Computed values

compound & symmetry & functional & remark & result & expt. \\
\hline
LuBi2O4Cl & P4/mmm & DFT (r2SCAN) & - & theoretical density 8.76 g/cm³; energy relative to competing phases -56 meV/atom; crystal binding energy relative to isolated atoms 4.90 eV/atom & - \\
Sr$_{16}$Cr$_7$VSb$_8$O$_{48}$ & I4/m & r²SCAN+U & - & E$_f$ -2.6 eV/atom & - \\
kotulskite (PdTe) & P63/mmc & r²SCAN+rVV10 & - & atomic volume 21 Å^3/atom & volume = 21.17 Å³/atom (diffraction) \\
W$_2$Al & I4/mmm & DFT (r2SCAN) & - & net magnetic moment μ 0.0 Bohr magnetons per atom & - \\
HfMoP & P$\bar{6}$2m & DFT (r2SCAN) & - & net magnetic moment μ 0.0 Bohr magnetons per atom & - \\
ZrSnF$_6$ & P2/c & r²SCAN+rVV10 & - & elongation of the equilibrium crystal shape 1.44; degree of flatness of the equilibrium particle shape 1.39; fractional area of the dominant set of symmetry-equivalent faces on the Wulff polyhedron 43 %; mean surface energy of the equilibrium morphology 0.326 J/m^2; E$_f$ of a 5 nm nanoparticle -3.436 eV/atom; sphericity of the equilibrium crystal shape 0.83 & - \\
Pb$_{15}$BiSe$_{16}$ & Im$\bar{3}$m & r²SCAN+rVV10 & - & modulus of rigidity 23 GPa; tensile modulus 60 GPa & - \\
Ti$_4$Mo$_2$Si$_5$ & Ibam & DFT (r2SCAN) & - & bulk elastic modulus 181 GPa & - \\
Ca$_{12}$V$_7$WO$_{32}$ & P1 & DFT (r2SCAN) & the magnetic order is undecided & net magnetic moment μ 0.0 Bohr magnetons per atom & - \\
V$_2$Sb(100) surface & I4/mmm & DFT (r2SCAN) & on (100), next to V & r2SCAN H$_2$O* dissociation barrier 0.22 eV; r2SCAN final-state (FS) energy of H$_2$O split into neighbouring adsorbates -3.51 eV & - \\
BiTiRuO$_6$ & P312 & DFT (r2SCAN) & - & modulus of rigidity 67 GPa; tensile modulus 174 GPa & - \\
Sc$_2$ZrN$_3$(010) surface & Immm & DFT (r2SCAN) & - & surface formation energy 1.5 J/m^2 & - \\